First-principles data

ordered Lu2Si0.5Ge1.5O7 (R-3m) by WC => calculated E_gap 3.56 eV
Al2GaIn3P6 (P-4m2) by PBE0+SOC => calculated E_gap 2.87 eV
YScInN3 (I4mm) by WC => calculated E_gap 0.62 eV
CaMgTl2Br3Cl3 (P1) by evGW@r2SCAN (remark: doubtful: the cells may differ in a second way, such as a distortion that only some of them made, so their differences needn't come from the stated change) => calculated E_gap 6.15 eV
NbAs (I41md), +5.4% shear strain between [100] and [001] by PBEsol+DMFT => calculated E_gap 0.00 eV; vs experiment: unstrained NbAs (I41md): band gap = 0 eV (a metal, no gap)
AlCaF6 (Fm-3m), -0.75% uniaxial strain along [111] by vdW-DF-cx => calculated E_gap 0.00 eV
HgSbP (P3m1) by rVV10 => calculated E_gap 0.00 eV
ordered Zn0.5Hg0.5O (C2/c), -1.5% biaxial strain in the (001) plane by DD-PBE0 => calculated E_gap 2.25 eV